formula & space group & system & theory & remark & result & experimental value \\
\hline
NbSiC$_2$ & P6$_3$mc, No. 186 & -2.4% [11-20] uniaxial strain & PET-OMat-S (machine-learned potential) & - & elastic strain energy 6.122 meV per atom; stress along the uniaxial loading direction (positive for tension) -6.736 GPa & - \\
SnSSe & - & 2D form, +1.2% uniaxial strain along the shortest lattice vector & HSE06@PBE & - & calculated smallest direct gap 2.151 eV & - \\
RuW$_7$ & Im-3m, No. 229 & +1.6% [111] uniaxial strain & GFN1-xTB (tight binding) & - & V/N 16.9 A^3/atom & - \\
CuInCl4 & P2/m & at 4 GPa & PBE+D3(BJ) & - & lattice parameter along the a axis 5.355 Å; lattice parameter b 3.648 Å; length of lattice vector c 6.184 Å; mass per unit volume 4.401 g/cm^3; mean nearest-neighbor separation 2.478 Å; shortest Cu–X distance (X in the first shell) 2.487 Å & - \\
Cr3Ge & Pm-3n & -3% uniaxial strain along [110] & DFT-PBEsol & - & V/N 11.4 A^3/atom & - \\
GaB$_5$N$_5$P & P3m1, No. 156 & biaxially strained by +1.2% in the (0001) plane & DFT-PBE & - & lattice parameter along the a axis 2.813 Å; length of lattice vector c 13.94 Å; mass per unit volume 3.908 g/cm^3; mean nearest-neighbor separation 1.628 Å; shortest P–X distance (X in the first shell) 1.822 Å; first-shell P bond distance (max.) 1.970 Å & - \\
HfNb4N5 & Immm & at 10 GPa & DFT-PBEsol & - & density of states N(E) averaged over approximately E$_F$ ± 0.2 eV 0.336 states/eV per atom & - \\
K2PdCl4 & P4/mmm & - & rev-vdW-DF2 & without LO-TO splitting & highest phonon wavenumber at q = 0 (without LO–TO splitting) 321 cm⁻¹ & highest zone-centre phonon = 336 cm⁻¹ (vibrational spectroscopy) \\
Ti$_4$AlN$_3$ MAX phase & - & - & GFN1-xTB (tight binding) & - & V/N 10.3 A^3/atom & volume = 11.33 Å³/atom (diffraction) \\
Hf$_2$ZrNbO$_8$ & P-4m2, No. 115 & [110] axis strained by +1.5%, remaining dimensions unchanged & DFT-PBE & - & calculated energy gap 0.00 eV & - \\
In$_2$Si$_2$O$_7$ & C2/m, No. 12 & -2.4% [100] uniaxial strain & PBE+D3 & - & m$_e$* 0.36 m_e & - \\
ZrTiCl$_8$ & P2, No. 3 & (001) biaxial strain, ε$_∥$ = +1.5%, ε$_⊥$ = 0 & PBE+D3(BJ) & - & elastic strain energy 0.775 meV per atom; mean in-plane normal stress in the tension-positive convention 0.527 GPa & - \\
Ru$_2$PtNi & P4/mmm, No. 123 & fixed Fe$_2$PtNi cell & RPBE & - & magnetic moment 0.00 μ_B/atom & - \\
Na$_3$H$_6$TaO$_7$ & R3, No. 146 & biaxially strained by +0.8% in the (0001) plane & DFT-PBE & - & lattice parameter along the a axis 8.820 Å; length of lattice vector c 7.912 Å; mass per unit volume 3.439 g/cm^3; mean nearest-neighbor separation 1.469 Å; shortest Na–X distance (X in the first shell) 2.364 Å; first-shell Na bond distance (max.) 2.556 Å & - \\
BaSrZr2O6 & Amm2 & - & rigid-ion Morse (force field) & doubtful & V/N 14.6 A^3/atom & - \\
InFe3O6 & R3 & +2% biaxial strain in the (0001) plane & PBEsol+U & - & maximum spin magnetic moment on a single atom 4.225 Bohr magnetons & - \\
Al$_8$C$_3$N$_4$ & R-3m, No. 166 & 10 GPa & DFT-PBEsol & - & lattice parameter along the a axis 3.162 Å; length of lattice vector c 54.53 Å; mass per unit volume 3.248 g/cm^3; mean nearest-neighbor separation 1.861 Å; shortest N–X distance (X in the first shell) 1.820 Å; first-shell N bond distance (max.) 1.941 Å & Al8C3N4 (R-3m) at ambient pressure: a = 3.211, c = 55.08 Å (X-ray diffraction), density = 3.05 g/cm³ \\
CdZn$_5$S$_6$ & P3m1, No. 156 & - & PBE+D3 & - & calculated energy gap 1.75 eV & - \\
Ti$_2$GaSeS$_2$ & C2, No. 5 & +1.2% [010] uniaxial strain & DFT-PBEsol & - & lattice parameter along the a axis 7.465 Å; lattice parameter b 6.003 Å; length of lattice vector c 4.630 Å; mass per unit volume 5.234 g/cm^3; mean nearest-neighbor separation 2.468 Å; shortest Ga–X distance (X in the first shell) 2.461 Å & - \\
Hf$_2$Ru$_2$VN$_5$ & I4/mmm, No. 139 & - & PW91 & doubtful: the cells may be in different spin or electronic states, so their differences needn't come from the stated change & density of states N(E) averaged over approximately E$_F$ ± 0.2 eV 0.565 states/eV per atom & - \\
PtGe & F-43m, No. 216 & 4 GPa & DFT-r2SCAN & - & V/N 20.9 A^3/atom & PtGe (Pnma) at ambient pressure: volume = 16.08 Å³/atom (diffraction) \\
Al2AsSb & R3m & +2% biaxial strain in the (11-20) plane, other dimensions held & CHGNet 0.3.0 (machine-learned potential) & - & elastic strain energy 6.501 meV per atom; mean in-plane normal stress in the tension-positive convention 1.799 GPa & - \\
MnFe$_3$ & C2/m, No. 12 & - & DFT-PBE & doubtful & shortest Fe–X distance (X in the first shell) 2.475 Å; first-shell Fe bond distance (max.) 2.527 Å & - \\
TaInF$_5$ & Immm, No. 71 & - & DFT (LDA) & - & heat of formation -2.34 eV atom⁻¹ & - \\